We ran DFT (r2SCAN) on orthorhombic As2GaIn in Pmn2_1, no. 31 and found that its cell volume per atom is 26 Å³/atom. When trigonal AlAsSSi in P3m1, no. 156 is calculated with r2SCAN+rVV10, the cell volume per atom is 23 Å³/atom. When tetragonal Ta3W2Zr in P4/mmm, no. 123 (+2% uniaxial strain parallel to [001]) is calculated with EAM (force field), the cell volume per atom is 18 Å³/atom. We ran AM05 on tetragonal MnSnZn in P4/nmm, no. 129 (remark: not the ground state) and found that its cell volume per atom is 16 Å³/atom. When tetragonal CsF5Sr2 in I4/mmm, no. 139 is calculated with DFT (PBEsol), the cell volume per atom is 20 Å³/atom. When hexagonal CaClNSr in P6_3mc, no. 186 is calculated with DFT (r2SCAN), the cell volume per atom is 21 Å³/atom. We ran DFT (PBEsol) on Ta5Ni in P2/m and found that its cell volume per atom is 16 Å³/atom. We ran hybrid DFT (HSE06) on orthorhombic calcium dioxide in Cmcm, no. 63 and found that its cell volume per atom is 14 Å³/atom. Experimentally, Zn2SiO4 (R-3) has a volume of 12.46 Å³/atom (diffraction). We ran PET-MAD-S 1.6+D3(BJ) (machine-learned potential) on orthorhombic zinc orthosilicate in Pbam, no. 55 and found that its cell volume per atom is 9 Å³/atom. We ran DFT (r2SCAN) on monoclinic BiInS2 in C2/m, no. 12 (at p = 4 GPa) (remark: doubtful) and found that its cell volume per atom is 24 Å³/atom. We ran MS-PBEl on PdAg7 in Fm-3m and found that its cell volume per atom is 17 Å³/atom. When cubic CdInNiPd in F-43m, no. 216 is calculated with SOGGA11, the cell volume per atom is 17 Å³/atom. When trigonal BaCaCd2Zn2 in P-3m1, no. 164 is calculated with PET-OMat-S (machine-learned potential), the cell volume per atom is 28 Å³/atom. In the lab, unstrained TaTe4 (P4cc) shows a volume of 28.89 Å³/atom (diffraction). We ran PET-OMAD-S (machine-learned potential) on TaTe4 in P4/mcc (+0.8% uniaxial strain along [001]) and found that its cell volume per atom is 29 Å³/atom. We ran DFT (r2SCAN) on tetragonal Au3PY in P4mm, no. 99 and found that its cell volume per atom is 20 Å³/atom. We ran DFT (LDA) on tetragonal Rh2TiZn in P4/mmm, no. 123 and found that its cell volume per atom is 13 Å³/atom. We ran hybrid DFT (HSE06) on Au5Pt in P4/mmm and found that its cell volume per atom is 17 Å³/atom. We ran BLYP on trigonal Al2InN3 in P3m1, no. 156 and found that its cell volume per atom is 13 Å³/atom. We ran GFN1-xTB (tight binding) on rhombohedral AsIn7P6 in R3m, no. 160 and found that its cell volume per atom is 27 Å³/atom. We ran hybrid DFT (HSE06) on monoclinic O5SrWZn in C2/c, no. 15 and found that its cell volume per atom is 14 Å³/atom. When Pt3Ta (Pmmn) is measured, the volume is 15.39 Å³/atom (diffraction). We ran TM on D022 Pt3Ta in I4/mmm, no. 139 and found that its cell volume per atom is 15 Å³/atom. When rhombohedral NaScSe2 in R3m, no. 160 is calculated with DFT (PBEsol), the cell volume per atom is 23 Å³/atom. We ran DFT (PBEsol) on monoclinic ClS2ScSr in C2/m, no. 12 and found that its cell volume per atom is 25 Å³/atom. When trigonal CGeSi6 in P3m1, no. 156 is calculated with DFT (r2SCAN), the cell volume per atom is 18 Å³/atom. We ran hybrid DFT (HSE06) on RbAgTe in P-6m2 and found that its cell volume per atom is 35 Å³/atom. When TaNb3N4O4 in Cm is calculated with DFT (PBEsol), the cell volume per atom is 13 Å³/atom. Measurements on MoRh3 (P63/mmc) find a volume of 14.02 Å³/atom (diffraction). We ran hybrid DFT (HSE06) on D019 MoRh3 in P6_3/mmc, no. 194 and found that its cell volume per atom is 14 Å³/atom. We ran PBEsol+D3(BJ) on monoclinic AsGe2Hg2P3 in C2, no. 5 and found that its cell volume per atom is 22 Å³/atom. We ran DFT (LDA) on Ga3AsBi2 in P3m1 and found that its cell volume per atom is 28 Å³/atom. When rhombohedral Pb4Se2SnTe3 in R3m, no. 160 ((0001) in-plane biaxial strain of -1.5%) is calculated with MACE-MPA-0 (machine-learned potential), the cell volume per atom is 32 Å³/atom. We ran DFT (PBEsol) on CaAgGaAl2 in I4mm and found that its cell volume per atom is 20 Å³/atom. When tetragonal Ca3Se4Sn in P4/mmm, no. 123 is calculated with hybrid DFT (HSE06), the cell volume per atom is 27 Å³/atom.